Calculated properties

| formula | symmetry | case | method | remark | result | experiment |
|---|---|---|---|---|---|---|
| hexagonal AgAl | P6̄m2 | +2.4% strain along [0001], no Poisson relaxation | GGA-PBE | doubtful | strain energy per atom 4.839 meV per atom | - |
| orthorhombic Pb₃HfTi₂O₉ | Cmmm | - | PET-MAD-S 1.6 (machine-learned potential) | - | cell volume per atom 12.9 Å3/atom | - |
| trigonal ordered CuGa₀.₅Al₀.₅O₂ | P3̄m1 | - | GGA-PBE | - | ΔHf -1.69 eV atom⁻¹ | - |
| tetragonal YSc₄N₅ | I4/m | - | PET-OMat-S (machine-learned potential) | - | ΔHf -1.89 eV atom⁻¹ | - |
| LaCo5 | Cccm | - | DFT-LDA | - | cell volume per atom 13.2 Å3/atom | LaCo5 (P6/mmm): volume = 14.96 Å³/atom (diffraction) |
| tetragonal ordered Ta₀.₅Nb₀.₅VO₅ | P4 | sheared by +2.25% between the [100] and [001] axes | GGA-PBEsol | doubtful | CBM effective mass 0.94 mₑ | - |
| diamond-cubic germanium | Fd3̄m | - | HSE | - | computed Eg^dir 0.271 eV | - |
| bcc niobium | - | - | GGA-PBE | - | density of states within about 0.2 eV of the Fermi energy 1.480 states/eV per atom; average band velocity magnitude at EF 5.731 10⁵ m/s | - |